Simulation summary

Compound, Symmetry, System, experimental value, Functional, Volume [Å^3/atom]
TaRh4Al5, P4/mmm, -, -, SevenNet-0 (machine-learned potential), 14.2
tetragonal Li₅PS, P4/mmm, -0.8% uniaxial deformation along [001], -, r²SCAN+D3(BJ)-ATM, 13.7
monoclinic AgTlO₂, C2/m, -, -, DFT-r2SCAN, 16.3
Mg3NSb, Pm-3m, -, -, DFT-PBEsol, 16.3
tetragonal MgIn₂SnN₄, I-42m, -, -, DFT (LDA), 14.6
cubic CaAgAs, F-43m, -, CaAgAs (P-62m): volume = 21.32 Å³/atom (diffraction), DFT-PBEsol, 22.6
Sr2HgMoO6, I4/m, -, -, DFT-HSE06, 13.9
monoclinic Au₂AsPSe₈, C2, -, -, AM05, 27.1
tetragonal BaAu₂Ga₂, I4/mmm, +2.25% uniaxial deformation along [001], -, mBEEF, 23.1
orthorhombic ordered In₀.₂Ga₀.₂Al₀.₆As, Imm2, -, -, GFN1-xTB (tight binding), 22.8
HgZnSe2, I-42d, -, -, r²SCAN+D3(BJ)-ATM, 25.5
zirconium sulfocarbide MAX phase, -, ε_biax = +1.5% in the (10-10) plane, unstrained Zr2CS (P63/mmc): volume = 15.12 Å³/atom (diffraction), DFT-r2SCAN, 15.8
orthorhombic MgIn₂, Cmmm, -, -, DFT-r2SCAN, 23.8
orthorhombic MnCu₅, Cmmm, -, -, DFT-HSE06, 12.7
monoclinic Nb₂Zr₄B₃C, C2, -, -, r²SCAN+SOC, 15.7
cubic Hf₄BN₃, Pm-3m, -, -, DFT (LDA), 11.6